- cobalt indium antimonide Co6InSb in P4/mmm, No. 123: r2SCAN (remark: doubtful) density of states within about 0.2 eV of the Fermi level 0.653 states/eV per atom, spin polarisation near the Fermi level -47.92 %
- Ti3Pd5 in P4/mmm, -2.4% uniaxial strain along [100]: optB88-vdW density of states within about 0.2 eV of the Fermi level 0.745 states/eV per atom
- FeIr2Ge in Fm-3m: LDA (VWN) density of states within about 0.2 eV of the Fermi level 1.472 states/eV per atom, mean Fermi velocity 1.956 10⁵ m/s, spin polarisation near the Fermi level -66.48 %, largest spin moment on one atom 2.836 μB
- intermetallic ScMn2Sn2 in I4/mmm, No. 139: PBEsol (remark: not the ground state) density of states within about 0.2 eV of the Fermi level 0.751 states/eV per atom, spin polarisation near the Fermi level -12.18 %, largest spin moment on one atom 2.515 μB, magnetocrystalline anisotropy (positive for an easy axis) 0.202 meV/atom, magnetocrystalline anisotropy per volume (positive for an easy axis) 1.727 MJ/m³, orbital moment of the most magnetic element 0.013 μB
- intermetallic La3Au2 in R-3c, No. 167: r2SCAN density of states within about 0.2 eV of the Fermi level 1.100 states/eV per atom, energy relative to the I4/mmm structure 43.95 meV/atom
- intermetallic TiAg5 in Cmmm, No. 65: LDA density of states within about 0.2 eV of the Fermi level 0.844 states/eV per atom, spin polarisation near the Fermi level 32.23 %, largest spin moment on one atom 0.844 μB
- SnGeS3 in P-31m, No. 162: r²SCAN+rVV10 density of states within about 0.2 eV of the Fermi level 0.432 states/eV per atom, shear modulus (Hill average) 16.04 GPa, Young's modulus (Hill average) 41.32 GPa, elastic constant C11 88.64 GPa, elastic constant C12 34.35 GPa, elastic constant C13 11.74 GPa
- intermetallic Ni2PdSn2 in P3m1, No. 156, (0001)-plane biaxial strain: +1.5%: MVS density of states within about 0.2 eV of the Fermi level 0.446 states/eV per atom
- intermetallic TaRh2 in Immm, No. 71, lattice parameters set to TaPt2 values: r2SCAN density of states within about 0.2 eV of the Fermi level 1.062 states/eV per atom, mean Fermi velocity 3.205 10⁵ m/s
- intermetallic SrAu4Bi4 in I4/m, No. 87: r2SCAN density of states within about 0.2 eV of the Fermi level 0.337 states/eV per atom, shear modulus (Hill average) 10.87 GPa, Young's modulus (Hill average) 30.23 GPa, elastic constant C11 56.94 GPa, elastic constant C12 30.16 GPa, elastic constant C13 42.70 GPa
- TiCoGeSi in Pmn21, No. 31: PBEsol density of states within about 0.2 eV of the Fermi level 0.546 states/eV per atom
- aluminum gallium telluride AlGaTe2 in P4/nmm, No. 129, (001)-plane biaxial strain: -1%: PBEsol (remark: doubtful: the k-mesh, or the interpolation on it, may be too coarse) density of states within about 0.2 eV of the Fermi level 0.428 states/eV per atom
- Ag2AuSb4 in C2/m: PBEsol density of states within about 0.2 eV of the Fermi level 0.480 states/eV per atom
- TaRuPd4 in F-43m, on the lattice of TaRuNi4: r2SCAN density of states within about 0.2 eV of the Fermi level 0.753 states/eV per atom, shear modulus (Hill average) 227.6 GPa, Young's modulus (Hill average) 614.2 GPa, elastic constant C11 946.7 GPa, elastic constant C12 544.7 GPa, elastic constant C44 247.3 GPa
- CoPt5Zn4 in P4/mmm, +0.5% biaxial strain in the (001) plane: PBEsol density of states within about 0.2 eV of the Fermi level 0.446 states/eV per atom, spin polarisation near the Fermi level -43.21 %, largest spin moment on one atom 1.999 μB, energy relative to the unstrained cell 0.510 meV/atom, mean in-plane stress, positive in tension 1.123 GPa
- Sn2GeSi in R-3m, No. 166, (11-20)-plane biaxial strain: +2.4%: PBEsol density of states within about 0.2 eV of the Fermi level 0.162 states/eV per atom, mean in-plane stress, positive in tension 2.465 GPa
- MnCo3 in P63/mmc, +2% biaxial strain in the (0001) plane, other dimensions held: PBEsol density of states within about 0.2 eV of the Fermi level 1.668 states/eV per atom, spin polarisation near the Fermi level 48.05 %, largest spin moment on one atom 0.728 μB, energy relative to the unstrained cell 15.69 meV/atom, mean in-plane stress, positive in tension 11.98 GPa [lab value: unstrained Co0.75Mn0.25 (alloy, Fm-3m): ordered moment 0.6 μB (for Co, average moment)]
- V2MoSn in Ama2, +1.5% biaxial strain in the (010) plane: BEEF-vdW (remark: doubtful: the average over energy may be far from the value at the Fermi level itself, and can even change the other way) density of states within about 0.2 eV of the Fermi level 0.681 states/eV per atom
- platinum nickel silicide Pt2NiSi3 in R3m, No. 160, (11-20)-plane biaxial strain: -3%: HISS density of states within about 0.2 eV of the Fermi level 0.286 states/eV per atom, energy relative to the unstrained cell 16.73 meV/atom, mean in-plane stress, positive in tension -5.558 GPa
- gallium cobalt fluoride GaCoF6 in R-3, No. 148, at p = 10 GPa: PBEsol density of states within about 0.2 eV of the Fermi level 0.729 states/eV per atom, spin polarisation near the Fermi level -100 %, largest spin moment on one atom 3.108 μB
- intermetallic Co4PtNi in P-6m2, No. 187: r2SCAN density of states within about 0.2 eV of the Fermi level 0.581 states/eV per atom, spin polarisation near the Fermi level -51.63 %, shear modulus (Hill average) 111.5 GPa, Young's modulus (Hill average) 287.4 GPa, elastic constant C11 405.8 GPa, elastic constant C12 159.2 GPa
- Fe3Si in Fm-3m: HSE06 density of states within about 0.2 eV of the Fermi level 0.664 states/eV per atom, spin polarisation near the Fermi level -65.80 %, largest spin moment on one atom 2.899 μB [lab value: ordered moment 2.4 μB (for Fe)]
- anti-CdI2-type dititanium oxide in P-3m1, No. 164, uniaxially strained by -1% along [1-100]: PBEsol density of states within about 0.2 eV of the Fermi level 0.362 states/eV per atom, mean Fermi velocity 3.733 10⁵ m/s, energy relative to the unstrained cell 1.105 meV/atom, uniaxial stress, positive in tension -2.780 GPa
- intermetallic Hf2NbMo3 in R-3m, No. 166, (0001)-plane biaxial strain: -2%: r²SCAN+SOC density of states within about 0.2 eV of the Fermi level 0.560 states/eV per atom
- W6NiGa in Pm-3, +3.6% biaxial strain in the (110) plane: HSE06 density of states within about 0.2 eV of the Fermi level 0.334 states/eV per atom
- intermetallic Mn6ZnSn in Pm, No. 6, at p = 2 GPa: PBEsol density of states within about 0.2 eV of the Fermi level 1.110 states/eV per atom, spin polarisation near the Fermi level -11.00 %, largest spin moment on one atom 2.240 μB
- intermetallic PtAl in R-3m, No. 166: LDA density of states within about 0.2 eV of the Fermi level 0.349 states/eV per atom, mean Fermi velocity 8.582 10⁵ m/s
- intermetallic AgRu in P4/mmm, No. 123: PBEsol density of states within about 0.2 eV of the Fermi level 1.391 states/eV per atom, mean Fermi velocity 3.702 10⁵ m/s, largest spin moment on one atom 0.001 μB
- Co2Al in P63/mmc: SCAN density of states within about 0.2 eV of the Fermi level 0.720 states/eV per atom, spin polarisation near the Fermi level -52.77 %, largest spin moment on one atom 1.809 μB
- intermetallic Ru3Pt2NiAl2 in P4/mmm, No. 123, +5.4% shear, axes [001] and [110]: HSE06 density of states within about 0.2 eV of the Fermi level 0.565 states/eV per atom
- intermetallic PtPd2Ga in P4/mmm, No. 123: LAK density of states within about 0.2 eV of the Fermi level 0.869 states/eV per atom, mean Fermi velocity 3.356 10⁵ m/s
- intermetallic Ni2AuIn in P4/mmm, No. 123: PBEsol density of states within about 0.2 eV of the Fermi level 0.316 states/eV per atom, mean Fermi velocity 3.969 10⁵ m/s